DFT-PBE run on orthorhombic Nb1 P1 S1(001) surface in Immm, orthorhombic, 6.0 Å thick film finished: average nearest-neighbor distance ⟨dNN⟩ = 2.451 Å, z_max − z_min of the slab's atomic positions = 4.810 Å, minimum nearest-neighbour distance = 2.235 Å
DFT-r2SCAN run on orthorhombic ordered Ba0.5Sr0.5Si2 in C2221, orthorhombic finished: formation enthalpy = -0.43 eV per atom
DFT-PBEsol run on hexagonal As1 Br4 Cl1 Mg4 in P-6, hexagonal finished: bulk modulus B0 = 31 GPa
DFT-PBEsol run on trigonal As1 Ga1 In1 Sb1(11-20) surface in P3m1, trigonal, 8.6 Å thick film finished: electron affinity χ = 3.91 eV
DFT-HSE06 run on tungsten disulphide (WS2), neutral vacancy on the S sublattice (V_S) in a sheet, 36-site supercell finished: computed largest energy gap near the Fermi level = 1.888 eV, computed energy gap between occupied and unoccupied states = 1.888 eV
DFT-PBE run on scheelite-type SrMoO4 in I41/a, (001) surface, 6.1 Å film finished: valence band maximum below the vacuum level = 7.09 eV
WC run on Ca2N in R-3m, (11-20) surface, 3.6 Å film finished: work function Φ = 0.78 eV; vs experiment: Ca2N (R-3m): work function 2.6 eV (plane perpendicular to the anionic electron layer)
DFT (LDA) run on B20 nickel monosilicide in P213, cubic, In atom occupying a Si lattice site (In_Si), with 25% indium finished: density of electronic states g(E) within roughly 0.4 eV on either side of the Fermi level = 0.392 states/eV per atom
DFT-PBEsol run on monoclinic N4 Si1 Sn1 Zn2 in Pc, monoclinic (remark: doubtful: it includes the strain energy of another functional's geometry) finished: formation enthalpy = -0.45 eV per atom
DFT-PBEsol run on rhombohedral Mg2 O6 Si1 Ti1 in R3, rhombohedral finished: computed largest energy gap near the Fermi level = 3.446 eV, computed energy gap between occupied and unoccupied states = 3.446 eV
MACE-MPA-0 (machine-learned potential) run on rhombohedral Al2 Ga1 In1 O6 in R3, rhombohedral, Si atom occupying an Al lattice site (Si_Al) (site 2 of 2), substituted fraction x = 1/8 finished: ΔE_sub = 1.83 eV
DFT (LDA) run on Co1 Fe1 O4, Cu atom occupying a Fe lattice site (Cu_Fe) in a sheet, substituted fraction x = 1/6 finished: ΔE_sub = 3.07 eV
DFT (LDA) run on rhombohedral Hf1 S6 Ti1 Zr1 in R3, rhombohedral (remark: doubtful: it includes the strain energy of another functional's geometry) finished: formation enthalpy = -1.72 eV per atom
HSE03 run on monoclinic ordered Sn0.5Ge0.5Te in Cm, monoclinic finished: computed energy gap = 0.37 eV
DFT (LDA) run on hexagonal Cr1 P1 Ti1(10-10) surface in P-62m, hexagonal, 22.0 Å thick film (remark: doubtful: it includes the strain energy of another functional's geometry) finished: E_surf = 3.05 J/m^2
SCAN run on rhombohedral Al2 N1 P1 in R3m, rhombohedral, neutral vacancy on the P sublattice (V_P), 28-site supercell finished: total spin moment per cell = 1 μ_B, largest atomic spin magnetic moment = 0.129 μ_B
DFT-PBEsol run on SrCu2N2 in P2/m finished: wavenumber of the lowest-lying optical phonon at the Brillouin zone centre (negative if imaginary) = 75.21 cm⁻¹
MACE-MPA-0 (machine-learned potential) run on germanium (Ge), (111) surface, 9.8 Å slab, dangling bonds saturated with H finished: surface energy referenced to the bulk and molecular H2 = 0.290 J/m^2
DFT-PBEsol run on triclinic sodium manganese dioxide (NaMnO2) in P-1, triclinic, neutral vacancy on the Na sublattice (V_Na), 32-site supercell (remark: doubtful) finished: total spin moment per cell = 0.034 μ_B, largest atomic spin magnetic moment = 3.443 μ_B
DFT-PBEsol run on hexagonal Mn3 Sn1(0001) surface in P63/mmc, hexagonal, 4.2 Å thick film finished: E_surf = 1.83 J/m^2
DFT-PBE run on rhombohedral Bi1 Fe2 O6 Sc1 in R3, rhombohedral, neutral Sc antisite on the Fe site (Sc_Fe) (3-fold site), 40-site supercell finished: total spin moment per cell = 5 μ_B, largest atomic spin magnetic moment = 3.795 μ_B
PBE+D3(BJ) run on rhombohedral P1 S6 Sb1 Sn1 in R3, rhombohedral, Ga atom occupying a Sn lattice site (Ga_Sn), substituted fraction x = 1/4 finished: lattice parameter a = 6.185 Å, c-axis lattice parameter = 19.54 Å, average bond length at the dopant site (6 nearest neighbors) = 2.513 Å, per-atom volume change ΔV/V0 = -2.108 %
DFT-PBE run on orthorhombic Mo2 N3 Ta1 in Pmm2, orthorhombic finished: lattice parameter a = 2.903 Å, cell parameter along the b axis = 8.604 Å, c-axis lattice parameter = 5.029 Å
AM05 run on vanadium dioxide (VO2), (100)-oriented slab, thickness ≈ 9 Å finished: work function Φ = 5.53 eV
PBEsol0 run on monoclinic ordered Zr0.25Ti0.75O2 in Cm, monoclinic finished: computed largest energy gap near the Fermi level = 5.109 eV, computed energy gap between occupied and unoccupied states = 5.109 eV
MACE-MPA-0 (machine-learned potential) run on Al4P3As in R3m, Se substituting for As, 1 in 4 finished: ΔE_sub = -0.34 eV
DFT-PBEsol run on rhombohedral Co1 Pd1(10-10) surface in R-3m, rhombohedral, 6.1 Å thick film finished: net spin moment = 1.10 μB per atom
MACE-MPA-0 (machine-learned potential) run on trigonal C1 Si3(11-20) surface in P3m1, trigonal, 3.4 Å thick film finished: E_surf = 0.77 J/m^2
DFT-r2SCAN run on rhodium metal (Rh) finished: average volume per atom = 14.0 Å³ per atom; vs experiment: volume 13.75 Å³/atom (diffraction)
DFT-PBE run on tetragonal ferrous fluoride (FeF2) in P42/mnm, tetragonal, (001) surface, 7.1 Å thick film (remark: not the ground state; doubtful: so small a gap may close between the k-points) finished: computed energy gap = 0.03 eV
TPSS run on monoclinic Al3 Ga2 In1 N6 in Pm, monoclinic finished: InGa5N6–InAl5N6 mixing energy (Pm endmembers as reference) = -4.385 meV atom⁻¹
DFT-r2SCAN run on rock-salt hafnium mononitride(001) surface, 4.5 Å thick film finished: work function Φ = 2.66 eV; vs experiment: HfN (Fm-3m): work function 3.7 eV